Q: What does DFT-r2SCAN give for scheelite-type TmVO4?
A: The ΔEf is -3.31 eV/atom.

Q: What does DFT-r2SCAN give for face-centered cubic Ac?
A: The V/N is 46.2 Å³/atom.

Q: What does r²SCAN+rVV10 give for rhombohedral TlLaSe2 (R-3m)?
A: The net magnetic moment μ is 0.00 μ_B/atom.

Q: What does DFT-r2SCAN give for Eu2(CN2)F2 (P-3m1) (remark: the magnetic order is undecided)?
A: The net magnetic moment μ is 2.00 μ_B/atom.

Q: What does DFT-PBE give for the (10-10) facet of WC-type ZrTe?
A: The specific surface energy is 1.19 J/m2.

Q: What does DFT-r2SCAN give for rhombohedral Sc3AlO6 (R-3)?
A: The ΔEf is -3.72 eV/atom.

Task: estimate the DFT-r2SCAN result for tetragonal Th2As3Se (P4/nmm).
Answer: density 8.73 g/cc, cohesive energy (E_coh) 5.28 eV/atom and N(EF) 0.314 per eV per atom

Task: estimate the DFT-r2SCAN result for the (110) facet of MoSi2-type Ti2Pd (I4/mmm).
Answer: workfunction 4.08 eV

When CoS2 (Pa-3) is measured, the volume is 14.16 Å³/atom (295 K, diffraction).
Task: estimate the DFT-r2SCAN result for marcasite CoS2.
Answer: V/N 14.4 Å³/atom

Task: estimate the PET-MAD, on structures that it relaxed and DFT didn't result for the (102) facet of tetragonal ZnAl (P4/nmm) (remark: on (102), nearest to Al).
Answer: energy barrier for dissociating gaseous H2O on the surface from a machine learning force field (MLFF), with structures optimised by the same model 0.32 eV, dissociation barrier of adsorbed H2O (MLIP, on MLIP-relaxed structures) 0.68 eV, H2O dissociation TS energy from a machine-learning potential on structures it optimized 0.32 eV and E_ads(dissociated H2O, adjacent fragments, MLIP//MLIP) -0.50 eV

Q: What does r²SCAN+U give for trigonal Pb2MnO6 (P312)?
A: The ΔEf is -1.23 eV/atom.

Task: estimate the DFT-r2SCAN result for xenotime-type DyAsO4.
Answer: density 6.40 g/cc and energy above the convex hull of competing phases -243 meV/atom

Task: estimate the BEEF-vdW result for orthorhombic Gd2LuO4I (Imm2).
Answer: net magnetic moment μ 0.00 μ_B/atom

Q: What does DFT-r2SCAN give for cubic ordered K0.5Na0.5MgH3 (Fm-3m)?
A: The ΔEf is -0.32 eV/atom.

Task: estimate the r²SCAN result for WSe2 doped to 10^20.65 cm⁻³ with tantalum and grown at 1100 °C with the anion chemical potential a fraction 0.5 of the way from the anion-poor to the anion-rich limit.
Answer: log10 of the p-type carrier density in 1/cm³ 20.65, acceptor level measured from the valence-band edge 0.0911 eV, log₁₀ solid solubility (cm⁻³) 21.02 and dopant chemical potential relative to saturation -0.254 eV

Task: estimate the vdW-DF3-opt2 result for SnGeO2 (P21).
Answer: net magnetic moment μ 0.00 μ_B/atom